Simulation summary

Crystal	Space group	System	Theory	Remark	Result	measured
SiSn	P63mc	at 2 GPa	LAK	-	volume per atom 27.5 Å³/atom	-
cubic MnTe2	Pa-3	-	r2SCAN	doubtful	volume per atom 28.5 Å³/atom	-
Ni	-	-	PBE	-	near-Fermi-level density of states (DOS, window half-width ≈ 0.2 eV) 1.694 states/eV per atom; avg. Fermi velocity v_F 2.796 10⁵ m/s; degree of spin polarisation around E_F -79.91 %; isotropic shear modulus μ (Hill approximation) 94.54 GPa; Hill-averaged Young's modulus 244.3 GPa; C12 156.7 GPa	shear modulus 80 GPa, Young's modulus 207 GPa, C12 147.3 GPa (single crystal, 293 K, adiabatic)
orthorhombic TiSrO3	Amm2	biaxially strained by -2% in the (010) plane	r2SCAN	doubtful	volume per atom 11.7 Å³/atom	unstrained TiSrO3 (Pm-3m): volume 11.91 Å³/atom (diffraction)
hexagonal diamond Si	P63/mmc	+1% uniaxial strain along [1-100]	PBEsol	-	mean lateral strain ε_lat -0.195 %	-
BiMnSbTe4	-	two-dimensional (2D) nanosheet	HSE06	-	total magnetic moment per atom 0.71 μB per atom	-
mu-Co6Nb7	-	biaxially strained by +1% in the (0001) plane	PBEsol	-	near-Fermi-level density of states (DOS, window half-width ≈ 0.4 eV) 1.058 states/eV per atom; total energy per atom referenced to zero strain 3.235 meV per atom; mean in-plane stress (negative in compression) 3.882 GPa	-
TaNbP2	Pmm2	-0.5% uniaxial strain along [100]	PBEsol	-	computed band gap 0.00 eV	-